Computed values

compound, space group, functional, volume per atom [Å3/atom], measured
Cs4RbNaAs2, "P-6m2, hexagonal", r²SCAN+rVV10, 41.9, -
Fe2Ni, "P-3m1, trigonal", r2SCAN meta-GGA, 11.5, -
Rb2PaNp3O12, "P-1, triclinic", r²SCAN+U, 19.7, -
dicesium tetramolybdate, "P-1, triclinic", r2SCAN meta-GGA, 17.2, -
In3WO7, "P1, triclinic", r²SCAN+U, 12.2, -
LaCrC2, "Amm2, orthorhombic", r2SCAN meta-GGA, 14.8, -
alpha-dibasic lead sulfate, -, r²SCAN+rVV10, 16.0, volume 16.23 Å³/atom (diffraction)
LaRuAl4Ge2, "P4/mmm, tetragonal", r2SCAN meta-GGA, 18.8, -
C24H30Ho2O18P6, P-1, r²SCAN+rVV10, 10.1, -
C4H4Br4O4Pb3, "Pbcn, orthorhombic", r²SCAN+rVV10, 16.8, "volume 17.09 Å³/atom (298 K, diffraction)"
Ir2ZnSi, "Fm-3m, cubic", r2SCAN meta-GGA, 13.1, -
BaAgIn5, "P4/mmm, tetragonal", r2SCAN meta-GGA, 27.8, -
Cs3Zr2Cl9, "P6_3/mmc, hexagonal", r²SCAN+rVV10, 29.9, -
Rh2Pd, P-3m1, r2SCAN meta-GGA, 14.1, -
Cr6RhIr5, "Immm, orthorhombic", r2SCAN meta-GGA, 13.6, -
LaAu5, "P6/mmm, hexagonal", r2SCAN meta-GGA, 21.1, -